Calculated properties

| Compound | Space group | Case | Theory | Result | measured |
|---|---|---|---|---|---|
| Hg2 La1 Mg1 | Fm-3m, No. 225 | - | DFT (PBE) | a 7.445 Å; mass density 9.084 g cm⁻³; mean nearest-neighbour (NN) spacing 3.224 Å; shortest center-to-vertex distance in the La coordination polyhedron 3.224 Å; longest La–neighbour distance in the first coordination sphere 3.224 Å | - |
| Al1 Ga1 In4 Se3 Te3 | - | sheet, both in-plane lattice constants changed by -0.75% | DFT (PBE) | calculated bandgap energy 1.63 eV | - |
| Cs1 Rb3 Se6 | Cm, No. 8 | -3% biaxial strain parallel to (001) | DFT (PBEsol) | electron effective mass 0.48 m_0 | - |
| Ba4PbO5 | I4/mmm | - | DFT (PBEsol) | hole eff. mass (directional harmonic avg.) 0.443 m_0 | - |
| Ca4AlBi | P4mm | - | DFT (PBE) | enthalpy of formation -0.40 eV/atom | - |
| Hf1 N3 Nb2 | I4/mmm, No. 139 | - | DFT (PBEsol) | mean density of states in a window of roughly ±0.2 eV centred on EF 0.408 states/eV per atom | - |
| Ga2 Ge1 Te4 | R3m, No. 160 | (0001) plane strained biaxially by +1.6%, remaining dimensions unchanged | DFT-LDA | strain energy Es 5.496 meV/atom; ⟨σ∥⟩ (tension positive) 1.970 GPa | - |
| Mo1 N5 Nb4 | R-3m, No. 166 | - | DFT (PBEsol) | a 3.097 Å; lattice parameter c 37.47 Å; mass density 8.602 g cm⁻³; mean nearest-neighbour (NN) spacing 2.175 Å; shortest center-to-vertex distance in the N coordination polyhedron 2.163 Å; longest N–neighbour distance in the first coordination sphere 2.201 Å | - |
| Zr5TiN6 | Pmmm | -3% biaxial strain in the (001) plane | DFT (PBEsol) | mean atomic volume 11.0 Å3/atom | - |
| Cr1 Fe4 Li3 O8 | C2/m, No. 12 | - | PBE+U | net spin moment 0.06 μB per atom | - |
| Li1 Rb1 Se2 | P63/mmc, No. 194 | keeping the KLiSe2 lattice | PBE+D4 | calculated minimum direct band gap 0.908 eV | - |
| bismuth(III) sulfide | Pnma, No. 62 | - | PBE+D3(BJ) | calculated bandgap energy 1.19 eV | band gap 1.3 eV (orthorhombic) |